crystal & space group & system & experimental value & theory & remark & result \\
\hline
CrB-type YGe(001) slab & - & - & - & r2SCAN meta-GGA & - & surface energy 1.1 J/m2 \\
bismuth monotelluride & Fm-3m & - & - & r²SCAN+rVV10 & - & plasma frequency along a 10.37 eV; plasma frequency along b 10.37 eV; plasma frequency along c 10.37 eV; highest plasma frequency of any direction 10.37 eV \\
Sr2Mn2OSe2F2 & I4/mmm & - & - & HSE06 hybrid DFT & - & computed least direct gap 3.35 eV \\
Cs2PbGe & I4_1/a & - & - & r2SCAN meta-GGA & - & lattice thermal conductivity along a at 300 K by the Boltzmann equation in r2SCAN 0.21 W/(m K); lattice thermal conductivity along b at 300 K by the Boltzmann equation in r2SCAN 0.21 W/(m K); lattice thermal conductivity along c at 300 K by the Boltzmann equation in r2SCAN 0.19 W/(m K); free path beyond which half of the heat is carried at 300 K by the Boltzmann equation in r2SCAN 14.9 nm; mean lattice thermal conductivity with one isotope of each element at 300 K by the Boltzmann equation in r2SCAN 0.20 W/(m K); share of the heat-carrying phonons' scattering that is by four-phonon collisions at 300 K by the Boltzmann equation in r2SCAN 9.0 % \\
MgGa2Se2S2 & R-3m & - & - & r²SCAN+rVV10 & - & computed least direct gap 1.82 eV \\
Cr2SiO5 & P-1 & temperature: 600, mass of: Cr, mass: 27.0 & - & Boltzmann equation in the hybrid HSE06, with Cr's mass set to 27 & without scattering by spins & lattice thermal conductivity along b at 600 K by the Boltzmann equation in HSE06, with one element's mass changed 17.01 W/(m K); lattice thermal conductivity along c at 600 K by the Boltzmann equation in HSE06, with one element's mass changed 17.15 W/(m K) \\
AgTiO(AsO4) & Pna2_1 & - & - & HSE06 hybrid DFT & - & computed band gap 4.0 eV \\
Sr3MgGe2O8 & C2/c & - & - & r2SCAN meta-GGA & - & energy of formation -2.7 eV/atom \\
Mn8FeGe7N16 & P2 & - & - & r2SCAN meta-GGA & - & density 5.48 g/cm³; energy above competing phases 28 meV/atom; cohesive energy 4.57 eV/atom; states at Fermi level 0.04 per eV per atom \\
La4PtGa12 & Im-3m & - & - & isotropic Eliashberg theory in r²SCAN & - & superconducting temperature by isotropic Eliashberg theory 0.2 K \\
BaLaMoTcO6 & Pc & - & - & r²SCAN+U with independent particles and r²SCAN+U's gap, at long wavelengths & - & long-wave refractive index by independent particles 2.56 \\
BiInTe2 & R3m & - & - & r2SCAN meta-GGA & - & density 6.75 g/cm³; energy above competing phases 100 meV/atom; cohesive energy 2.56 eV/atom \\
K2(NO3)(N3) & P-42_1m & - & - & r²SCAN+rVV10 & - & volume 15 Å³/atom \\
Ba3Al2ThO8 & P2_1 & - & - & DFT (PBEsol) & - & computed least direct gap 4.31 eV \\
Mg3Se4 & P-3m1 & - & - & r²SCAN+rVV10 & - & volume 22 Å³/atom \\
(OF2)(CF4) & Cmm2 & - & - & BSE on r²SCAN & - & linear dichroism of the O K edge 24.48 Mb; depth of the O K edge's first peak under the conduction band by the Bethe-Salpeter equation 10.1 eV \\
Se8S & C2 & - & - & r2SCAN meta-GGA & - & net moment 0.0 μB/atom \\
IrGaSi6(02-21) slab & R-3 & - & - & r2SCAN meta-GGA & may be polar & surface energy 1.2 J/m2 \\
Re3OsO & P-3m1 & - & - & r2SCAN meta-GGA & - & net moment 0.0 μB/atom \\
MgZn2O3 & Imm2 & - & - & r2SCAN meta-GGA & - & density 4.74 g/cm³; energy above competing phases 48 meV/atom \\
half-Heusler TaFeSb & F-43m & temperature: 300 & thermal conductivity 8.8 W/(m K) (polycrystal, 295 K, laser flash) & r2SCAN meta-GGA & - & lattice thermal conductivity in its best direction at 300 K by the Boltzmann equation in r2SCAN 31.01 W/(m K); mean lattice thermal conductivity with one isotope of each element at 300 K by the Boltzmann equation in r2SCAN 31.29 W/(m K); share of the heat-carrying phonons' scattering that is by four-phonon collisions at 300 K by the Boltzmann equation in r2SCAN 3.2 %; free path beyond which half of the heat is carried at 300 K by the Boltzmann equation in r2SCAN 64.8 nm; lattice thermal conductivity along a at 300 K by the Boltzmann equation in r2SCAN 31.01 W/(m K); lattice thermal conductivity along b at 300 K by the Boltzmann equation in r2SCAN 31.01 W/(m K) \\
CaC6 & P6/mmm & spin-orbit: if heavy & - & r2SCAN meta-GGA & - & logarithmic mean energy of the phonons that couple in r2SCAN, with any correction for spin-orbit coupling 25.6 meV; London penetration depth without defects in r2SCAN, with any correction for spin-orbit coupling 47 nm; coherence length without defects in r2SCAN, with any correction for spin-orbit coupling 27 nm; spread of the superconducting gap over the Fermi surface in r2SCAN, with any correction for spin-orbit coupling 46 %; product of λ and the phonons' mean square energy in r2SCAN, with any correction for spin-orbit coupling 4674 meV² \\
ordered Ge0.5Si0.5O2 & Cmmm & temperature: 300 & - & r2SCAN meta-GGA & - & lattice thermal conductivity in its best direction at 300 K by the Boltzmann equation in r2SCAN 68.69 W/(m K); mean lattice thermal conductivity with one isotope of each element at 300 K by the Boltzmann equation in r2SCAN 55.05 W/(m K); share of the heat-carrying phonons' scattering that is by four-phonon collisions at 300 K by the Boltzmann equation in r2SCAN 2.2 %; free path beyond which half of the heat is carried at 300 K by the Boltzmann equation in r2SCAN 64.0 nm; lattice thermal conductivity along a at 300 K by the Boltzmann equation in r2SCAN 48.35 W/(m K); lattice thermal conductivity along b at 300 K by the Boltzmann equation in r2SCAN 40.88 W/(m K) \\
CaSc3CO3 & I4_132 & - & - & r2SCAN meta-GGA & - & energy of formation -2.7 eV/atom \\
Ca7Ge4Cl28 & P-1 & - & - & r²SCAN+rVV10 & - & volume 29 Å³/atom \\
Ag2CuPO4 & P1 & - & - & r²SCAN+rVV10 & - & density 6.24 g/cm³; energy above competing phases 70 meV/atom; cohesive energy 4.45 eV/atom \\
Co5Si9P & I-4 & - & - & r2SCAN meta-GGA & - & bulk modulus 197 GPa \\
fcc Ir & Fm-3m & (111) surface & work function 5.7 eV (fcc, (111) face) & r2SCAN meta-GGA & - & work function 5.5 eV \\
cadmium diarsenide & P4_32_12 & - & - & r²SCAN+rVV10 & - & volume 23 Å³/atom \\
NaVO3 & R-3 & - & - & DD-r²SCANH & - & excess of the least direct gap over the band gap by DD-r2SCANH 0.00 eV \\
BaLa2GeTe2 & P-3m1 & - & - & HSE06 hybrid DFT & - & highest vibration at Γ, without the longitudinal shift, in HSE06 169 cm⁻¹; strength of the strongest infrared line in HSE06 1144 km/mol per formula unit; strength per volume of all the infrared lines in HSE06 12.93 km/mol per Å³; share of the strongest infrared line in the strength of all, in HSE06 41 % \\
Pb2FeOsO6(103) slab & I4mm & - & - & r2SCAN meta-GGA & may be polar & surface energy 1.1 J/m2 \\